Computed values

Compound  Symmetry  System  measured  Theory  Remark  Volume per atom [A^3/atom]
lanthanum carbide (LaC6)  Pm-3m  -  -  r²SCAN  -  10.7
C15 ZrZn2  Fd-3m  -  volume 16.86 Å³/atom (diffraction)  PBE  -  16.9
Mg3Zn5O8  Pm  -1% uniaxial strain along [001]  -  LDA  -  11.4
InAg3O2  Cmme  at 4 GPa  -  PET-OMat-S (machine-learned potential)  doubtful: it relaxed to a cell whose proportions differ from the given one's by over 8%  17.9
hafnium tantalum carbide (HfTa3C4)  Pm-3m  +3% (111) biaxial strain  -  SevenNet-0 (machine-learned potential)  -  11.8
cubic AlLaO3  Pm-3m  -  volume 11.08 Å³/atom (diffraction)  SevenNet-l3i5 (machine-learned potential)  -  11.1
Co-Pd compound Co3Pd  R-3m  -1% (0001) biaxial strain  -  PET-OMat-S (machine-learned potential)  -  12.0
Al3B5As8  Pm  -  -  r²SCAN  -  17.1
zinc indium sulfide (ZnIn2S4)  I-4  -  ZnIn2S4 (R3m): volume 22.90 Å³/atom (diffraction)  r²SCAN  -  24.2
Rb2MoO4  C2/m  +1.5% uniaxial strain along [100]  unstrained Rb2MoO4 (C2/m): volume 20.24 Å³/atom (diffraction)  PBEsol  -  20.0
α-OPb  -  -  volume 19.68 Å³/atom (77 K, diffraction)  LDA  -  19.4
ordered Al0.25In0.75N  Pm-3m  -  -  LDA  -  11.5